| compound | space group | case | functional | remark | result | lab value |
|---|---|---|---|---|---|---|
| PbGeSi2O8 | Immm, #71 | - | LDA | - | calculated minimum direct band gap 1.764 eV | - |
| NbAuLi | Cmme | at 12 GPa | PET-OMat-S (machine-learned potential) | - | frequency of the lowest Γ-point optical mode (negative values denote imaginary frequencies) 43.70 cm⁻¹ | - |
| La2AgAl7 | P4mm, #99 | - | r2SCAN | doubtful: the average over energy may be far from the value at the Fermi level itself, and can even change the other way | N(E) within ~0.2 eV of EF 0.344 states/eV per atom | - |
| LiLu2NbO6 | R3 | on the lattice of LiLa2NbO6 | r2SCAN | without LO-TO splitting | highest-frequency Γ mode without LO–TO splitting 694 cm⁻¹ | - |
| Ti3Mn | Immm, #71 | at 4.5 GPa | PBEsol | - | calculated electronic band gap 0.00 eV | - |
| Hf4TiS6Se4 | P3m1, #156 | -1% uniaxial strain along [1-100] | HSE06+D3(BJ) | - | calculated minimum direct band gap 0.890 eV; strain energy per atom 0.955 meV/atom; longitudinal stress in uniaxial tension (+) or compression (−) -1.422 GPa | - |
| Cu3Ge | Pm-3m, #221 | - | PBEsol | - | bulk resistivity at room temperature 5.8 uOhm cm | - |
| KNa7Se4 | P-43m, #215 | - | PBEsol | - | me* 0.24 m₀ | - |
| LaCo2Ga2B | P4/mmm, #123 | +3.38% shear strain between [100] and [001] | r2SCAN | - | magnetization M 0.30 μB/atom | - |
| Rb2AuH | R-3m, #166 | - | DD-PBE0 | - | calculated electronic band gap 3.74 eV | - |
| CuAl2-type Ta2Ni | - | - | HSE06 | without LO-TO splitting | highest-frequency Γ mode without LO–TO splitting 352 cm⁻¹ | - |
| Mg3Hf2ZrPd6 | Immm, #71 | - | HISS | - | calculated electronic band gap 0.00 eV | - |
| InP | P42/mnm | - | PBEsol | without LO-TO splitting | highest-frequency Γ mode without LO–TO splitting 341 cm⁻¹ | InP (zinc blende (B3), F-43m): highest zone-centre phonon 306.9 cm⁻¹ (confocal micro-Raman) |
| SnW4S3Se7 | P3m1, #156 | - | r²SCAN+rVV10 | - | N(E) within ~0.4 eV of EF 0.367 states/eV per atom | - |
| Li2InGaSe4 | I-42m | - | PBEsol | - | bulk modulus B 38 GPa | - |
| Cd2HgS2Te | Imm2, #44 | - | LDA | - | bulk modulus B 57 GPa | - |
| NaZnP | P63/mmc, #194 | - | PET-OMat-S (machine-learned potential) | - | ΔEf -0.43 eV atom⁻¹ | - |
| CuFeI4 | I-4 | - | TASK | not the ground state | magnetization M 0.83 μB/atom | - |
| Ba6ZrS8 | Fm-3m, #225 | - | vdW-DF3-opt1 | - | calculated electronic band gap 2.11 eV | - |
| monoclinic wolframite-type CuWO4 | - | - | PBEsol | not the ground state | magnetization M 0.17 μB/atom | - |
| SiO2 | Ibam, #72 | - | r²SCAN+D3(BJ)-ATM | - | static dielectric constant 4.5 | SiO2 (phase not stated): static permittivity 3.9 |
| Cd2Be3STe4 | R3m | - | PBEsol | without LO-TO splitting | highest-frequency Γ mode without LO–TO splitting 497 cm⁻¹ | - |
| TeO2 | C2/c | - | r²SCAN+D3(BJ) | - | frequency of the lowest Γ-point optical mode (negative values denote imaginary frequencies) 117.0 cm⁻¹ | - |
| CsRbLi4Cl6 | C2/m, #12 | - | PET-MAD-S 1.6 (machine-learned potential) | - | ΔEf -2.14 eV atom⁻¹ | - |
| Na2ScInI6 | R3, #146 | - | PET-OMat-S (machine-learned potential) | - | volume 40.9 Å³ per atom | - |
| HfFeGa5 | P4/mmm, #123 | -1.2% uniaxial strain along [100] | HSE06 | - | frequency of the lowest Γ-point optical mode (negative values denote imaginary frequencies) 100.8 cm⁻¹ | - |
| MgCu2SiS4 | Pmn21, #31 | +1.5% biaxial strain in the (001) plane | r2SCAN | - | frequency of the lowest Γ-point optical mode (negative values denote imaginary frequencies) 61.01 cm⁻¹; mean high-frequency relative permittivity 5.980; isotropically averaged refractive index n(λ → ∞) 2.445 | - |
| MgGa2SiN4 | I-42m, #121 | - | PBEsol | - | GH 103.4 GPa; E_VRH 261.9 GPa; second-order elastic constant C11 286.2 GPa; second-order elastic constant C12 131.3 GPa; second-order elastic constant C13 153.2 GPa | - |
| Au2Hg2Sc2TeS5 | P1 | - | HSE06 | - | ΔEf -0.82 eV atom⁻¹ | - |
| Sr2BiSbO6 | R-3, #148 | - | r²SCAN+D4 | - | volume 14.7 Å³ per atom | - |
| Y4Bi3Sb | Cmmm, #65 | - | PET-OMat-S (machine-learned potential) | without LO-TO splitting | highest-frequency Γ mode without LO–TO splitting 165 cm⁻¹ | - |
| InGe2NbO8 | I-4m2 | - | PET-OMat-S (machine-learned potential) | without LO-TO splitting | highest-frequency Γ mode without LO–TO splitting 850 cm⁻¹ | - |